Computed values

Crystal & Space group & Case & Method & Computed energy gap [eV] & experimental value \\
\hline
rhombohedral Y6TeO12 & R-3, no. 148 & - & DD-r2SCANH with spin-orbit coupling & 5.97 & - \\
rhombohedral CdZnSe2 & R3m, no. 160 & - & r2SCAN+rVV10 & 1.18 & CdZnSe2 (alloy, F-43m): band gap 2.1 eV (experimental value quoted from Adachi's 2009 compilation) \\
monoclinic Zr7GeMo16O64 & C2/m, no. 12 & - & DFT-HSE06 & 4.52 & - \\
scheelite SrWO4 & - & - & r2SCAN+rVV10 & 4.94 & - \\
Cu16Hg7BeGe8S32 & Cm & - & r2SCANh & 1.17 & - \\
triclinic PbPd8Se15O40 & P1, no. 1 & no spin & HSE06+D3 & 1.71 & - \\
rhombohedral BaCa2V2O8 & R-3, no. 148 & - & DFT-HSE06 & 5.39 & - \\
hexagonal AlSe & P63/mmc, no. 194 & - & DFT-HSE06 & 1.78 & - \\
Li2CdGeS4 & Pmn21 & start: r²SCAN & GW (G0W0@r2SCAN) & 4.24 & optical gap 3.15 eV (powder, direct, diffuse reflectance) \\
orthorhombic Ag2S & Cmcm, no. 63 & - & DFT-r2SCAN & 1.50 & Ag2S (P21/c): band gap 1.1 eV (approximate) \\
tetragonal Cs2YbCl4 & I4/mmm, no. 139 & - & DFT-HSE06 & 2.83 & - \\
CuCdAuSiSe2S2 & P21 & - & DFT-HSE06 & 2.41 & - \\
monoclinic Li3Ba2TaN4 & C2/c, no. 15 & - & DD-r2SCANH with spin-orbit coupling & 3.97 & - \\
Bi4Te3Se3 & R3m & - & DFT-HSE06 & 0.68 & - \\
wurtzite-stannite Cu2CdSiSe4 & - & - & DD-r2SCANH with spin-orbit coupling & 1.57 & - \\
defect chalcopyrite CdGa2Te4 & I-4, no. 82 & - & DFT-HSE06 & 2.00 & - \\